We ran SevenNet-l3i5 (machine-learned potential) on tetragonal ScZrTaO6 (space group P42nm, tetragonal) and found that its formation energy is -3.21 eV atom⁻¹.

We ran DFT (PBEsol) on monoclinic Au3BiSe4 (space group C2/m, monoclinic) (remark: without LO-TO splitting) and found that its highest-frequency Γ mode without LO–TO splitting is 212 cm^-1.

When trigonal La3In2Si (space group P-3m1, trigonal) is calculated with MACE-MPA-0 (machine-learned potential), the V/N is 28.8 A^3/atom.

We ran DD-PBE0 on cubic BeTe (beryllium telluride) (space group F-43m, cubic) ((111)-plane biaxial strain: +1.5%, cell clamped out of plane) and found that its computed minimum direct band gap is 4.206 eV. In the lab, unstrained BeTe (F-43m) shows a smallest direct gap of 4.2 eV.

We ran DFT (PBEsol) on tetragonal Al2SiSe (space group I-42d, tetragonal) (remark: doubtful) and found that its direction-averaged optical dielectric constant is 10.58 and its isotropically averaged refractive index n(λ → ∞) is 3.253.

We ran r2SCAN meta-GGA on orthorhombic SrMgZn2F8 (space group Cmmm, orthorhombic) (remark: doubtful) and found that its directionally averaged hole effective mass (harmonic mean) is 4.814 m_0.

When rhombohedral YNiSi2 (space group R-3m, rhombohedral) is calculated with HSE12, the computed band gap Eg is 0.00 eV.

We ran r2SCAN meta-GGA on rhombohedral CaZn3SeTe3 (space group R3m, rhombohedral) (biaxial ε∥ = -1.6%, (0001) plane) and found that its computed band gap Eg is 1.84 eV.

We ran DFT (PBEsol) on tetragonal BaMg2Zn2 (space group I4/mmm, tetragonal) and found that its bulk modulus B0 is 36 GPa.

We ran DFT-LDA on Ca2SbI (space group R-3m) and found that its electron effective mass m* is 0.35 m_0.

We ran HSE03 on monoclinic Hg2Pb2AsP2Sb (space group C2, monoclinic) and found that its V/N is 29.9 A^3/atom.

When triclinic Hf2Pt2ZnHg (space group P-1, triclinic) is calculated with DFT (PBEsol), the computed band gap Eg is 0.00 eV.

We ran r2SCAN meta-GGA on Ga5AsSb4 (space group Cm) (on the lattice of In5AsSb4) and found that its computed band gap Eg is 0.00 eV. As measured, unstrained GaAs0.2Sb0.8 (alloy, F-43m) has a band gap of 0.68 eV (polycrystal, 300 K, optical).

When hexagonal LiVTe2 (space group P63/mmc, hexagonal) (biaxial ε∥ = +1%, (0001) plane) is calculated with DFT (PBEsol), the V/N is 21.1 A^3/atom.

We ran r2SCAN meta-GGA on Sc2PN (space group P4/mmm) (at 1.5 GPa) and found that its (V − V0)/V0 is -1.117 %.

When Sr2GaSi3 (space group Pmm2) is calculated with PET-OMAD-S (machine-learned potential) (remark: without LO-TO splitting), the highest-frequency Γ mode without LO–TO splitting is 422 cm^-1.

We ran SevenNet-l3i5 (machine-learned potential) on cubic K2ZrTaO6 (space group Fm-3m, cubic) and found that its bulk modulus B0 is 158 GPa.

We ran PET-MAD-S 1.6 (machine-learned potential) on cubic Au3VSe4 (space group P-43m, cubic) and found that its G_VRH is 12.07 GPa, its VRH-averaged elastic modulus E is 31.70 GPa, its C11 is 49.78 GPa, its C12 is 17.43 GPa, its C44 is 9.91 GPa and its isotropic Poisson ratio (VRH) is 0.313.

We ran SCAN on orthorhombic Nb5Fe (space group Cmmm, orthorhombic) (keeping the V5Fe lattice) and found that its mean density of states in a window of roughly ±0.2 eV centred on EF is 0.532 states/eV per atom.

When Ti3Mo2 (space group R-3m) is calculated with optB88-vdW, the computed band gap Eg is 0.00 eV.

We ran PET-MAD-S 1.6+D3(BJ) (machine-learned potential) on monoclinic Zn4S2SeTe (space group Pm, monoclinic) (-0.8% [100] uniaxial strain) and found that its strain energy per atom is 0.476 meV atom⁻¹ and its uniaxial stress (+ tensile, − compressive) is -0.858 GPa.

We ran HSE06 hybrid DFT on orthorhombic InGa2N2As (space group Imm2, orthorhombic) (biaxial ε∥ = +1.5%, (001) plane) and found that its mean density of states in a window of roughly ±0.2 eV centred on EF is 0.066 states/eV per atom, its strain energy per atom is 3.102 meV atom⁻¹ and its mean in-plane stress (negative in compression) is 2.070 GPa.

We ran r2SCAN meta-GGA on orthorhombic Cs2Pd2PtSe4 (space group Fmmm, orthorhombic) (biaxial ε∥ = -1.5%, (010) plane) and found that its lowest optical phonon frequency at Γ (imaginary shown as negative) is 45.19 cm^-1, its direction-averaged optical dielectric constant is 6.542 and its isotropically averaged refractive index n(λ → ∞) is 2.558.

We ran DFT (PBEsol) on MoGeSi (space group I4mm) and found that its Debye temperature from elastic constants is 632.6 K.

When cubic HfPdAgAl (space group F-43m, cubic) is calculated with MS-PBEl, the mean density of states in a window of roughly ±0.2 eV centred on EF is 0.390 states/eV per atom and the average Fermi velocity is 5.409 10⁵ m/s.

When TaV2 Laves phase (space group Fd-3m, cubic) (biaxial ε∥ = +1.6%, (111) plane) is calculated with HSE06 hybrid DFT, the V/N is 14.9 A^3/atom. As measured, unstrained TaV2 (Fd-3m) has a volume of 15.29 Å³/atom (diffraction).

When tetragonal CuAl3P2Se2 (space group P-4m2, tetragonal) ((001)-plane biaxial strain: +2%, cell clamped out of plane) is calculated with DFT (PBEsol) (remark: doubtful), the static dielectric constant κ is 10.7.

We ran PET-OMAD-S (machine-learned potential) on TaV2SiC4 (space group P3m1) and found that its V/N is 11.7 A^3/atom.

When Cu2HgBrCl2I (space group P1) (-0.8% biaxial strain in the (001) plane) is calculated with DFT (PBEsol), the V/N is 26.4 A^3/atom.

We ran PBEsol+DMFT on NiIr3Co4 (space group C222) and found that its maximum dynamically screened moment of a d shell in the paramagnetic state is 0.653 μB, its max. d-shell μ_inst is 1.612 μB and its mass enhancement factor is 1.792.

When cubic Ti2WNi (space group Fm-3m, cubic) (+1.5% [001] uniaxial strain) is calculated with DFT (PBEsol), the lowest optical phonon frequency at Γ (imaginary shown as negative) is 182.6 cm^-1.

We ran PET-OMat-S (machine-learned potential) on orthorhombic Ba2Mn4PbGe3 (space group Amm2, orthorhombic) (remark: doubtful: it relaxed to a cell whose proportions differ from the given one's by over 8%) and found that its lowest optical phonon frequency at Γ (imaginary shown as negative) is 56.97 cm^-1.